First-principles data

We ran GW (G₀W₀@PBEsol) on 4H-SiC (P63mc) (at 5 GPa) and found that its calculated electronic band gap is 3.15 eV. When SiC (4H, P63mc) at ambient pressure is measured, the band gap is 3.2 eV (indirect).
When InAsO4 (No. 152) is calculated with MACE-MPA-0 (machine-learned potential), the volume per atom is 17.3 Å³/atom.
We ran MACE-MPA-0 (machine-learned potential) on NiFe3B4 (No. 8) (+1% uniaxial strain along [100]) and found that its volume per atom is 7.9 Å³/atom.
When DyFeO3 (Pnma) is calculated with PBE+U, the a-axis length is 5.631 Å, the b lattice parameter is 7.696 Å and the lattice parameter c is 5.320 Å. Experimentally, it has a = 5.304, b = 5.598, c = 7.624 Å (orthorhombic perovskite, powder, 300 K, Pbnm setting, x-ray diffraction, on the paper's own axes).
We ran DFT-PBEsol on Li2CuSb (F-43m) (-1% biaxial strain in the (001) plane) and found that its crystallographic density Dx is 5.454 g cm⁻³, its mean nearest-neighbour distance is 2.701 Å, its minimum first-shell distance around Li is 2.701 Å, its maximum distance from Li to its first-shell neighbors is 2.701 Å and its strain perpendicular to the (001) plane is 1.185 %.
We ran DFT-PBEsol on W2MgCaSe8 (No. 82) and found that its electronic density of states near the Fermi level (within about 0.4 eV) is 0.191 states/eV per atom.
When Pb4SnTe5 (I4/mmm) is calculated with DFT-PBEsol, the effective mass of electrons is 0.12 m_e.
When HfZr2TaO8 (Amm2) is calculated with DFT-r2SCAN (remark: doubtful: a missing or small moment may come from starting with too little spin, or none), the electronic density of states near the Fermi level (within about 0.4 eV) is 0.332 states/eV per atom.
When AlRu2BiO6 (No. 146) is calculated with PET-OMat-S (machine-learned potential), the volume per atom is 11.6 Å³/atom.
When ABW-type AlCsSiO4 (+2.4% shear strain between [010] and [001]) is calculated with DFT-HSE06, the calculated electronic band gap is 6.44 eV.
We ran SevenNet-0 (machine-learned potential) on a sheet of BiSbSTe2 and found that its average in-plane Young's modulus of the sheet is 25.39 N/m.
When Al2In5P5Sb2 (No. 160) is calculated with PET-OMat-S (machine-learned potential), the isotropic shear modulus μ (Hill approximation) is 27.86 GPa, the E_Hill is 71.34 GPa, the single-crystal elastic constant C11 is 94.05 GPa, the single-crystal elastic constant C12 is 34.88 GPa, the single-crystal elastic constant C13 is 30.09 GPa and the single-crystal elastic constant C33 is 109.1 GPa.
When ordered Hf0.5Ti0.5O2 (No. 65) is calculated with DFT-PBE, the volume per atom is 11.7 Å³/atom.
We ran AM05 on RuCaO2S (No. 123) (remark: doubtful) and found that its net magnetic moment μ is 0.13 μ_B/atom.
When MoTiHf2Si4 (No. 6) (+1% biaxial strain in the (001) plane) is calculated with SevenNet-l3i5 (machine-learned potential), the volume per atom is 15.9 Å³/atom.
When OsK2Cl3Br3 (No. 42) is calculated with MACE-MPA-0 (machine-learned potential), the formation enthalpy is -1.17 eV/atom.
When GaInO3 (No. 140) (at 9 GPa) is calculated with mBJ, the calculated electronic band gap is 2.15 eV. As measured, GaInO3 (β-Ga2O3 type, C2/m) at ambient pressure has a band gap of 3.3 eV (approximate).
We ran DFT-r2SCAN on GaIn3Te3Se (No. 71) and found that its volume per atom is 27.9 Å³/atom.
When MnZnTe2 (No. 12) is calculated with DFT-PBE, the crystallographic density Dx is 6.504 g cm⁻³, the mean nearest-neighbour distance is 2.847 Å, the a-axis length is 7.051 Å, the b lattice parameter is 4.051 Å, the lattice parameter c is 7.091 Å and the lattice angle β of the conventional cell is 108.8 °.
We ran PBE+D3(BJ) on WSe3 (No. 130) (-2% biaxial strain in the (001) plane) and found that its effective mass of electrons is 0.28 m_e.
We ran PET-MAD-S 1.6 (machine-learned potential) on Al2Pd (No. 225) and found that its formation enthalpy is -0.62 eV/atom.
We ran PBE+D3(BJ) on Nb3MoS8 (P-6m2) and found that its formation enthalpy is -1.11 eV/atom.
When WP2 (C2/m) (-0.8% uniaxial strain along [010]) is calculated with DFT-PBEsol, the a-axis length is 8.473 Å, the b lattice parameter is 3.126 Å, the lattice parameter c is 7.468 Å, the crystallographic density Dx is 9.453 g cm⁻³, the mean nearest-neighbour distance is 2.379 Å and the minimum first-shell distance around P is 2.190 Å. Experimentally, WP2 (alpha, monoclinic OsGe2-type, C2/m) has a = 8.49, b = 3.162, c = 7.456 Å (single crystal, single-crystal X-ray diffraction, on the paper's own axes). Experimentally, unstrained WP2 (α, C2/m) has a density of 9.3 g/cm³.
When Fe2AsI (No. 187) is calculated with r2SCAN+rVV10, the electronic density of states near the Fermi level (within about 0.2 eV) is 1.020 states/eV per atom, the Fermi-surface average of vF is 2.421 10⁵ m/s, the DOS spin polarization near EF is -39.60 % and the largest local spin magnetic moment μ_spin is 2.649 Bohr magnetons.